Q: What does HSE06 hybrid DFT give for Ba2YbIrO6 (space group Fm-3m, no. 225)?
A: The computed bandgap is 0.8 eV.

Q: What does r2SCAN meta-GGA give for ordered Ta2W0.5Mo2.5 (space group P4/mmm, no. 123)?
A: The real part of the relative permittivity at 633 nm is -3.3 and the absorptive part ε2 of the complex permittivity for 633 nm light is 18.

Q: What does r2SCAN+rVV10 give for Eu-151 Moessbauer spectrometry of rock salt EuTe?
A: The Eu IS vs. EuF3 is -11.9 mm/s and the electric quadrupole interaction parameter eQV_zz for europium is 0.00 mm/s.

Q: What does HSE06 hybrid DFT give for Re3HS4 (space group C2/m, no. 12)?
A: The computed direct band gap is 2.29 eV, the computed band gap with SOC is 1.80 eV and the computed spin-orbit-corrected direct band-gap energy is 2.15 eV.

Task: estimate the r2SCAN+rVV10 result for FrCeS2 (space group P6_3/mmc, no. 194).
Answer: Ce magnetic moment 0.99 μB

Task: estimate the r2SCAN meta-GGA result for LaCe2YP4 (space group P2/m, no. 10).
Answer: magnetisation μ0M 0.097 T and spin polarization at the Fermi level 83 %

Task: estimate the r2SCAN meta-GGA result for CaLaIn (space group P63/mmc).
Answer: Ca 3d contribution to N(EF) in states per eV per Ca atom 0.074, La 5d contribution to N(EF) in states per eV per La atom 0.18, La 4f contribution to N(EF) in states per eV per La atom 0.030, In 5s contribution to N(EF) in states per eV per In atom 0.004 and In 5p contribution to N(EF) in states per eV per In atom 0.13

Task: estimate the r2SCAN meta-GGA result for Ca2Au3Zn4Ga (space group P-4m2).
Answer: ε″ (interband, 3 eV) 4.6 and ε″ (interband, 5 eV) 5.5

Task: estimate the r2SCAN+rVV10 result for KGaBr4 (space group R3c, no. 161).
Answer: electron effective mass for density of states calculations 0.58 m_e, conduction band effective density of states Nc at 300 K 1.1e+19 cm^-3, spacing of the two lowest CBs 0.34 eV, mh 11 m_e, hole DOS mass mdh 8.1 m_e and effective density of states at the valence band edge at 300 K 5.8e+20 cm^-3

Q: What does r2SCAN meta-GGA give for AgCrSe2 (space group R-3m, no. 166)?
A: The shear elastic modulus is 19.9 GPa, the Young's modulus (Y) is 55.0 GPa, the Poisson's coefficient ν is 0.38, the density ρ is 6.63 g/cm³, the bulk modulus B is 75.7 GPa and the elastic anisotropy index Aᵁ is 2.9.
Measurements on AgCrSe2 (R3m) find a bulk modulus of 57.8 GPa (roughly, at room temperature, from ultrasonic speeds of sound).

Q: What does r2SCAN meta-GGA give for Ti5CoAs2 (space group I4/mcm, no. 140)?
A: The ⟨V_Bader⟩(Ti) is 11.5 Å^3, the ⟨V_Bader⟩(Co) is 17.9 Å^3 and the ⟨V_Bader⟩(As) is 23.2 Å^3.

Task: estimate the r2SCAN meta-GGA result for Ba8Ag2Ga (space group Cm, no. 8).
Answer: ⟨V_Bader⟩(Ba) 47.7 Å^3, ⟨V_Bader⟩(Ag) 54.9 Å^3 and ⟨V_Bader⟩(Ga) 57.3 Å^3